V6Mo3W (space group Amm2) / PET-OMAD-S (machine-learned potential) / transverse speed of sound in a polycrystal: 2.089 km/s / elastic Debye temperature: 293.5 K
Hf2NbRh6Zn3 (space group Immm) / r²SCAN / transverse speed of sound in a polycrystal: 2.181 km/s / elastic Debye temperature: 297.6 K
Zn9AlGa2 (space group P-1) / PET-OMat-S (machine-learned potential) (remark: doubtful: it relaxed to a cell whose proportions differ from the given one's by over 8%) / transverse speed of sound in a polycrystal: 1.302 km/s / elastic Debye temperature: 173.4 K
Mg4Te3S (space group P-43m) / GGA-PBEsol / transverse speed of sound in a polycrystal: 1.909 km/s / elastic Debye temperature: 205.2 K
Fr2Na6Te3Se (space group Fmm2) / GGA-PBEsol / transverse speed of sound in a polycrystal: 1.245 km/s / elastic Debye temperature: 124.5 K
Ac4AsPH4Br2 (space group C2/m) / GGA-PBEsol / transverse speed of sound in a polycrystal: 2.266 km/s / elastic Debye temperature: 267.6 K
W2IrRh (space group Cmmm) / GGA-PBEsol / transverse speed of sound in a polycrystal: 3.175 km/s / elastic Debye temperature: 430.1 K
CoNi3Pt2 (space group P3m1) / GGA-PBEsol / transverse speed of sound in a polycrystal: 2.653 km/s / elastic Debye temperature: 383.0 K
Ti3Ir (space group Immm) / GGA-PBEsol / transverse speed of sound in a polycrystal: 2.994 km/s / elastic Debye temperature: 402.0 K [lab value: Ti3Ir (Pm-3n): Debye temperature = 238 K (calorimetric, specific heat)]
Sr2Mg2Pd2Sn3Ge (space group C2) / PET-OMat-S (machine-learned potential) / transverse speed of sound in a polycrystal: 1.983 km/s / elastic Debye temperature: 227.0 K
VRu2 (space group Immm) / GGA-PBEsol / transverse speed of sound in a polycrystal: 3.132 km/s / elastic Debye temperature: 442.1 K
CdZn3TeSe3 (space group Pm) / MACE-MPA-0 (machine-learned potential) / transverse speed of sound in a polycrystal: 1.981 km/s / elastic Debye temperature: 220.9 K